Formula, Symmetry, System, Theory, Remark, Result, experiment
SnAl₂MgO₆, P3̄m1, at 4.5 GPa, SCAN+rVV10, -, median energy of the optical transitions 10.58 eV, -
NiCr₃P₄, Pm, -, PET-OMat-S (machine-learned potential), -, volume 12 Å³ per atom, -
Al₆ZnMgEu₂, C222, -1.5% biaxial strain in the (100) plane, GGA-PBEsol, -, lattice constant a 6.091 Å; lattice constant b 11.19 Å; lattice constant c 5.960 Å; density 4.544 g/cm³; mean distance to the nearest neighbour 2.691 Å; shortest distance from Zn to its first shell of neighbours 2.560 Å, -
Al₃Cu₈CoTi₄, P4/mmm, -, GGA-PBEsol, -, lowest optical phonon at the zone centre (negative if imaginary) 50.10 cm⁻¹, -
BiAgRbCs, P2₁/m, -, rSCAN, doubtful: it includes the strain energy of another functional's geometry, formation energy -0.4 eV per atom, -
AgKC₂, P4₂/mmc, -, r²SCAN, -, median energy of the optical transitions 5.715 eV, -
C₁₈H₁₉Cl₂FeN₆O₃S₂, Cc, -, HSE, -, magnetic moment 0.1 μB per atom, -
Ga₂NiRh₂MnTi₂, P4̄m2, -, GGA-PBEsol, -, density of states within about 0.2 eV of the Fermi level 0.420 states/eV per atom; shear modulus (Hill average) 85.24 GPa; Young's modulus (Hill average) 225.1 GPa; elastic constant C11 339.4 GPa; elastic constant C12 117.7 GPa; elastic constant C13 172.5 GPa, -
W2Mo, Cmcm, +0.8% biaxial strain in the (001) plane, HSE, -, density of states within about 0.2 eV of the Fermi level 0.365 states/eV per atom, -
Pb₂Sn₂SSe₃, P3m1, at 1.5 GPa, r²SCAN, -, volume 33 Å³ per atom, -
Pt₈Ti, I4/mmm, +1% uniaxial strain along [001], EAM (force field), -, volume 15 Å³ per atom, unstrained Pt8Ti (I4/mmm): volume 14.96 Å³/atom (diffraction)
Li₂BaGeS₄, P4̄2₁m, -, GGA-PBEsol, -, density of states within about 0.4 eV of the Fermi level 0.315 states/eV per atom; energy relative to the I-42m order 362.8 meV/atom, -